Calculated properties

Calculations on Pt2Mo-type VNi2(010) surface (film 3.5 angstroms in thickness) with PBEsol yield a mean distance to the nearest neighbour of 2.381 Å, a distance between the film's outermost nuclei of 1.742 Å and a shortest distance between two atoms of 2.381 Å. Calculations on ordered Ta0.5Nb0.5P(010) surface (Pc, #7) (film 9.4 angstroms in thickness) with PBEsol yield a work function of 3.9 eV. Calculations on the Ga_{Cd} defect in CdHg2ZnTe4 (Pmm2, #25) (sublattice concentration 1/4) with PBE yield a lattice constant a of 4.593 Å, a lattice constant b of 9.205 Å, a lattice constant c of 6.557 Å, a mean distance from the doped site to its 4 nearest neighbours of 2.731 Å and a change in volume per atom of -0.386 %. Calculations on Ti substituting for V in TaVO5 (Pnma) (1 in 4) with HSE06 yield a theoretical gap between filled and empty levels of 0.000 eV, a net spin moment of the cell of 0.998 μB and a largest spin moment on one atom of 0.189 μB. With PBEsol, we obtain for the (110) surface of EuZn3 (Fm-3m) (4.7 Å film) a mean distance to the nearest neighbour of 2.679 Å, a distance between the film's outermost nuclei of 3.501 Å and a shortest distance between two atoms of 2.546 Å. With HSE06, we obtain for the (11-20) surface of Mg2ZnO3 (P-3m1) (7.5 Å film) an electron affinity of 2.8 eV. With LDA, we obtain for a neutral Se vacancy in Mo2S3Se (P3m1) (24-atom cell, from the pure elements) a formation energy of 2.7 eV. With PBEsol, we obtain for NbCd3(111) surface (Pm-3m, #221) (film 9.8 angstroms in thickness) a density of states within about 0.2 eV of the Fermi level of 0.948 states/eV per atom. Calculations on AgSi4 (Fmmm) with SCC-DFTB (tight binding) yield a density of states at the Fermi level of 0.442 states/eV per atom. With rev-vdW-DF2, we obtain for a 2D slab of ordered WS1.5Se0.5 (Pm, #6) (1L nanosheet) (remark: doubtful: it includes the strain energy of another functional's geometry) a formation energy of -0.8 eV/atom. Calculations on the P_{Se} defect in ordered Mg0.5Zn0.5Se (R-3m, #166) (sublattice concentration 1/26) with PET-OMat-S+D3(BJ) (machine-learned potential) yield a substitution energy of 1.7 eV. Calculations on Al3GaP2N2 (Cmc21, #36) with PBE yield a volume of 15 Å³/atom. Calculations on a neutral O vacancy in cubic SrTiO3 (Pm-3m) (40-atom cell) with PBE (remark: doubtful) yield a net spin moment of the cell of 0.000 μB. Calculations on the Ge_{Al} defect (site 1 of 2) in ordered Sc0.5Al0.5N (Cm, #8) (sublattice concentration 1/9) with PBE yield a substitution energy of 3.5 eV. Calculations on a (110)-oriented slab of InP (roughly 8 angstroms thick) with HSE06 (remark: doubtful: this k-mesh is coarse for a metal) yield a work function of 5.0 eV. Calculations on the Hg_{Zn} defect in ZnGeSb2 (P-4m2, #115) (sublattice concentration 1/8) with PBE yield a density of states within about 0.4 eV of the Fermi level of 0.421 states/eV per atom. With LDA, we obtain for a 2D slab of WO2F2 (Cmcm, #63) (2L) a theoretical band gap of 2.3 eV. With HSE06, we obtain for a 2D slab of ordered PbSe0.25S0.75 (remark: doubtful: it includes the strain energy of another functional's geometry) an energy of mixing from PbSe and PbS as such sheets of 0.286 meV/atom. Calculations on the Ga_{Pb} defect (site 3 of 3) in Mg3Pb3S5Se (P3m1, #156) (sublattice concentration 1/12) with vdW-DF2 (remark: doubtful: it includes the strain energy of another functional's geometry) yield a substitution energy of 0.9 eV. With r²SCAN, we obtain for a neutral Te vacancy in ZnTe (F-43m) (32-atom cell) a mean outward shift of the defect site's first shell of neighbours of -0.106 Å and a largest shift of a host atom of 0.910 Å. Calculations on a 2D slab of orthorhombic GeS (Pnma, #62) (3L) with LDA yield a theoretical smallest direct gap of 1.230 eV. When bulk GeS (Pnma) is measured, the smallest direct gap is 1.6 eV (single crystal, room-temperature absorption). Calculations on TaW2 (P-3m1) with PBE (remark: doubtful) yield a mean Fermi velocity of 7.237 10⁵ m/s. With PBE, we obtain for Si2GeN4 (P21/m, #11) a shortest distance between two atoms of 1.740 Å. Calculations on cubic ZnS(110) surface (film 3.9 angstroms in thickness) with PET-OMAD-S (machine-learned potential) yield a surface energy of 0.4 J/m2.